Computed values

DFT (r2SCAN) predicts that ordered Mg$_{0.25}$Cd$_{0.75}$S$_{0.5}$Se$_{0.5}$ [#160] has a harmonic average of the effective mass of holes over crystal directions of 0.414 m0.
hybrid DFT (HSE06) predicts that ordered SnS$_{0.5}$Se$_{0.125}$Te$_{0.375}$ [#12] has a calculated band-gap energy of 0.00 eV.
DFT (r2SCAN) gives Ga$_2$CoZr [#63] an average volume per atom of 15.2 Å³ per atom.
DFT (r2SCAN) gives TiZnCu$_2$S$_2$Se$_2$ [#5] an average volume per atom of 20.3 Å³ per atom.
DFT-PBEsol gives Gd$_2$C [#166] (-3% strain applied along the [0001] axis) an average DOS within approximately ±0.2 eV of the Fermi level of 0.615 states/eV per atom, a mean magnitude of the group velocity on the Fermi surface of 2.962 10⁵ m/s, a spin polarisation in the vicinity of the Fermi level of -7.15 %, a highest spin moment of any atom of 7.088 Bohr magnetons, an E$_{strain}$ of 3.997 meV per atom and a uniaxial stress (+ tensile, − compressive) of -2.145 GPa.
rMS-RPBEl gives ordered Mg$_{0.5}$Zn$_{0.5}$Pd [#225] an average DOS within approximately ±0.2 eV of the Fermi level of 0.434 states/eV per atom and a mean magnitude of the group velocity on the Fermi surface of 6.832 10⁵ m/s.
DFT-PBEsol predicts that TaAgCu [P4/nmm] (-1.5% uniaxial strain along [100], other dimensions held) has a calculated band-gap energy of 0.00 eV.
In the lab, CuAu (P4/mmm) shows a volume of 14.39 Å³/atom (diffraction). CHGNet 0.3.0 (machine-learned potential) gives CuAu [#221] an average volume per atom of 14.9 Å³ per atom.
vdW-DF-cx gives NbTiN$_2$ [#123] an average DOS within approximately ±0.2 eV of the Fermi level of 0.477 states/eV per atom and a mean magnitude of the group velocity on the Fermi surface of 7.675 10⁵ m/s.
MACE-MPA-0 (machine-learned potential) predicts that Ni2CuIn2 [P3m1] has an average volume per atom of 16.5 Å³ per atom.
rVV10 gives ordered Hf$_{0.6}$Ti$_{0.4}$SSe [#8] an average volume per atom of 23.2 Å³ per atom.
CAM-B3LYP+SOC gives C16H4Br4N4 [P-1] a calculated minimum direct band gap of 4.923 eV.
optB88-vdW gives AgIrCu2Al2 [Fmm2] an average volume per atom of 15.6 Å³ per atom.
r2SCAN+D3(BJ) predicts that C2H8ClNOGe [P-1] (at 1.5 GPa) has an average volume per atom of 9.7 Å³ per atom.
hybrid DFT (HSE06) gives MoTaSi$_2$C$_4$ [#156] (at 6 GPa) a calculated band-gap energy of 0.00 eV.
DFT (r2SCAN) predicts that FePd4Ni4 [I4/mmm] (+3% biaxial strain in the (110) plane, other dimensions held) has an average nearest-neighbor distance of 2.595 Å, a shortest Ni–neighbor distance in the first coordination shell of 2.510 Å and a d$_{max}$ from Ni to its first coordination shell of 2.796 Å.
DFT (r2SCAN) gives Na2CuAsO4 [P1] a density ρ of 3.829 g/cm³, an average nearest-neighbor distance of 1.887 Å, a lattice parameter a of 4.922 Å, a unit cell dimension b of 4.966 Å, a unit cell dimension c of 5.582 Å and an average distance from the Na site to its first coordination shell of 2.397 Å.
hybrid DFT (HSE06) gives 2H-WTe2 [P63/mmc] (+1.5% uniaxial strain along [11-20], other dimensions held) a median optical excitation energy of 4.036 eV.
DFT (LDA) gives CrCu2Pd [Fm-3m] (remark: not the ground state) an average volume per atom of 12.5 Å³ per atom.
hybrid DFT (HSE06) gives AgCo$_4$ [#166] (remark: doubtful: it includes the strain energy of another functional's geometry) a formation energy of 0.13 eV atom⁻¹.
DFT (r2SCAN) predicts that Al$_5$Cu$_2$Ni$_2$Rh [#99] ((001)-plane biaxial strain: +1%) has a lattice strain Δd/d$_0$ of the (001) planes of -1.227 %.
hybrid DFT (HSE06) predicts that Ba2YInAg2S2Se4 [C2/m] has a calculated band-gap energy of 1.40 eV.
SevenNet-l3i5 (machine-learned potential) predicts that Ru3Ni3Ge2Si2 [Cm] (-0.5% biaxial strain in the (010) plane) has an average volume per atom of 14.3 Å³ per atom.
DFT-PBEsol gives Hg$_2$PdK$_2$Cl$_8$ [#12] ((100)-plane biaxial strain: +1.5%) a calculated minimum direct band gap of 1.798 eV.